DFT results

orthorhombic strontium metaplumbate was studied in GGA-PBEsol, where its unit cell dimension a equals 6.025 angstrom, its b lattice parameter equals 8.341 angstrom and its unit-cell parameter c equals 5.864 angstrom. In experiments on it, a = 5.952 Å (14 K, powder XRD, on the paper's own axes).

Within revPBE, trigonal RbAg$_{2}$SbS$_{4}$ in P3$_{2}$21 (remark: it relaxed far from the starting structure) is found to have a unit cell dimension a of 6.802 angstrom and a unit-cell parameter c of 19.403 angstrom. As measured, it has a = 6.63, c = 16.7 Å (crystal structure determination).

Within vdW-DF2, orthorhombic dinickel silicide in Pnma (remark: it relaxed far from the starting structure) is found to have a unit cell dimension a of 5.928 angstrom, a b lattice parameter of 3.558 angstrom and a unit-cell parameter c of 6.976 angstrom. In the lab, Ni2Si (Pnma) shows a = 5.009 Å (powder, X-ray diffraction, on the paper's own axes).

B2 caesium chloride was studied in GGA-PBEsol, where its unit cell dimension a equals 4.068 angstrom. Measurements on it find a = 4.123 Å (CsCl type, 298 K).

Within r2SCAN+D4, orthorhombic aluminium tungstate is found to have a unit cell dimension a of 12.521 angstrom, a b lattice parameter of 9.050 angstrom and a unit-cell parameter c of 9.125 angstrom.

Within HSE, orthorhombic TlTaS$_{3}$ in Pnma is found to have a unit cell dimension a of 9.435 angstrom, a b lattice parameter of 3.510 angstrom and a unit-cell parameter c of 14.582 angstrom. Measurements on it find a = 9.228, b = 3.503, c = 14.209 Å (diffraction, on the paper's own axes).

Within r²SCAN, zircon-type holmium vanadate is found to have a unit cell dimension a of 7.090 angstrom and a unit-cell parameter c of 6.250 angstrom. Measurements on it find a = 7.06, c = 6.25 Å (diffraction).

Within BEEF-vdW, antifluorite dilithium telluride is found to have a unit cell dimension a of 6.534 angstrom. When it is measured, a = 6.51 Å (cF12).

Ce2O3 in P-3m1 was studied in r²SCAN, where its unit cell dimension a equals 3.870 angstrom and its unit-cell parameter c equals 6.067 angstrom. Experiment gives it a = 3.889, c = 6.054 Å (hexagonal, precipitate in Ti alloy).

m-lithium zirconium oxide was studied in SCAN, where its unit cell dimension a equals 5.363 angstrom, its b lattice parameter equals 9.024 angstrom, its unit-cell parameter c equals 5.393 angstrom and its lattice parameter β equals 112.01 degrees. When Li2ZrO3 (C2/c) is measured, a = 5.422, b = 9.022, c = 5.419 Å (neutron powder diffraction, on the paper's own axes).

L21 Pd$_{2}$HfGa was studied in PBE+D3, where its unit cell dimension a equals 6.358 angstrom.

CsCl-type ScIr was studied in revPBE+D3, where its unit cell dimension a equals 3.174 angstrom. Experiment gives ScIr (Pm-3m) a = 3.205 Å (CsCl type).

B2 YAu was studied in vdW-DF-cx, where its unit cell dimension a equals 3.555 angstrom. As measured, it has a = 3.559 Å (diffraction).

Within BEEF-vdW, BaGa4Se7 in Pc is found to have a unit cell dimension a of 7.822 angstrom, a b lattice parameter of 6.714 angstrom, a unit-cell parameter c of 15.126 angstrom and a lattice parameter β of 120.98 degrees. In experiments on it, a = 7.625, b = 6.511, c = 14.702 Å (X-ray diffraction, on the paper's own axes).

Within vdW-DF-cx, half-Heusler YNiSb is found to have a unit cell dimension a of 6.283 angstrom. Experiment gives it a = 6.312 Å (diffraction).

Within HSE, orthorhombic SrSn$_{2}$Se$_{4}$ in Fdd2 (remark: it relaxed far from the starting structure) is found to have a unit cell dimension a of 21.435 angstrom, a b lattice parameter of 21.312 angstrom and a unit-cell parameter c of 15.430 angstrom. Experiment gives SrSn2Se4 (Fdd2) a = 21.892, b = 21.893, c = 13.547 Å (293 K, diffraction, on the paper's own axes).